{"formula": "RuNiAl2", "sg": "No. 99", "case": "+1% uniaxial deformation along [001]", "xc": "DFT-PBE", "mean density of states in a window of roughly ±0.4 eV centred on E_F [states/eV per atom]": 0.474, "strain energy E_s [meV/atom]": 0.950, "uniaxial stress σ (positive in tension) [GPa]": 2.359}
{"formula": "ZrFe6Ge6", "sg": "P6/mmm", "xc": "SCAN", "mean density of states in a window of roughly ±0.4 eV centred on E_F [states/eV per atom]": 0.490, "electron spin polarization in an energy window around E_F [%]": -15.25, "maximum spin magnetic moment on a single atom [Bohr magnetons]": 2.484, "expt.": "ordered moment 1.96 μB (for Fe, 2 K, powder neutron diffraction)"}
{"formula": "NbWMo2S8", "sg": "No. 25", "case": "-3% [010] uniaxial strain, lateral dimensions fixed", "xc": "GFN1-xTB (tight binding)", "mean density of states in a window of roughly ±0.4 eV centred on E_F [states/eV per atom]": 0.321, "strain energy E_s [meV/atom]": 5.079, "uniaxial stress σ (positive in tension) [GPa]": -3.411}
{"formula": "HfTi4S3Se7", "sg": "No. 156", "case": "-1.2% equibiaxial strain in (0001)", "xc": "DFT-PBEsol", "mean density of states in a window of roughly ±0.4 eV centred on E_F [states/eV per atom]": 0.268}